MnNi₃S₄ (P4̄3m) ((110)-plane biaxial strain: -2.25%, cell clamped out of plane) was studied in DFT-HSE06, where its calculated band gap equals 0.0 eV. Within r2SCAN+D4, Cu₆ZnAl (P6̄m2) is found to have a calculated band gap of 0.0 eV. AgAlO2 (I-42d) was studied in DFT-HSE06, where its calculated band gap equals 2.3 eV. In experiments on AgAlO2 (Pna21), the optical gap is 2.8 eV (give or take 0.1, at an unstated temperature, by diffuse reflectance, on a powder). Within DFT-r2SCAN, ZrTaMoSi₆ (P2) is found to have a calculated band gap of 0.0 eV. Mg₆ZnO₇ (I4/mmm) was studied in r2SCAN+rVV10, where its calculated band gap equals 3.6 eV. Hf₄Al₂CF (P3̄m1) (in the unit cell of Hf₄Al₂CN) was studied in r2SCAN+rVV10, where its calculated band gap equals 0.0 eV. Au2TiAl (Fm-3m) (on the lattice of Zr2TiAl) was studied in DFT-HSE06, where its calculated band gap equals 0.0 eV. Ag₄SiGeS₆ (Cm) was studied in DFT-HSE06, where its calculated band gap equals 1.1 eV. Within DFT-HSE06, SrCuBi (P-6m2) is found to have a calculated band gap of 0.0 eV. SnPbCl₂I₂ (P1̄) was studied in DFT-HSE06, where its calculated band gap equals 3.0 eV. Sc₃HfTa₂P₆ (C2/m) was studied in HSEsol, where its calculated band gap equals 0.0 eV. WRuIrRh (Pmmm) (in the unit cell of WRuIrCo) was studied in WC, where its calculated band gap equals 0.0 eV.